Formula; Space group; Theory; Average volume per atom [Å3/atom]; experiment
Na3AuO2; Ibam; r2SCAN; 14.5; Na3AuO2 (P42/mnm): volume = 17.97 Å³/atom (diffraction)
Ta4CrMn3; P4/mmm; r2SCAN; 14.3; -
FrZnCmTe3; Cmcm; r²SCAN+rVV10; 37.3; -
Pd3CuZn2; Cmmm; r2SCAN; 13.6; -
Ag2Cd3Cl8; C2/m; r²SCAN+rVV10; 24.2; -
BaInIrO6; P312; r2SCAN; 16.0; -
HfZrCu2Sn4; P4mm; r2SCAN; 19.9; -
Dy2Pt9Ge3; C2/c; r2SCAN; 16.7; -
Rb2CoI5; I4mm; r²SCAN+U+rVV10; 41.9; -
K2Ti3Cl9; P-1; r²SCAN+U+rVV10; 25.6; -
LaNiRhAsP; P4/nmm; r2SCAN; 16.8; -
La2Fe2O5S2; C2/m; r2SCAN; 17.1; -